DFT results

Compound  Space group  System  Functional  Result  expt.
AsNiO3  P1  -  r²SCAN+U  modulus of rigidity 49 GPa; Young modulus 126 GPa  -
NaN3  R-3m  -  r²SCAN  E_form -0.1 eV atom⁻¹  formation enthalpy 0.057 eV/atom (298 K)
O3TlU(110) surface  Pm-3m  -  r²SCAN  surface energy γ 0.9 J m⁻²  -
AlCTa3(130) surface  Cmcm  -  r²SCAN  work function 4.5 eV  -
τ-MnAl  P4/mmm  (110) surface  r²SCAN  surface energy γ 1.8 J m⁻²  -
Ca2LaSnSi  Cmcm  no spin  r²SCAN+rVV10  mass density 4.32 g/cm3; E_coh 4.00 eV atom⁻¹; DOS at the Fermi level 0.576 per eV per atom  -
chalcopyrite GeMgP2(110) surface  -  -  r²SCAN  ionization potential 5.7 eV  -
beta-Si2Th  -  -  the RPA on the volume (on r²SCAN's orbitals)  RPA atomic volume 20.28 Å³/atom  volume 19.35 Å³/atom (diffraction)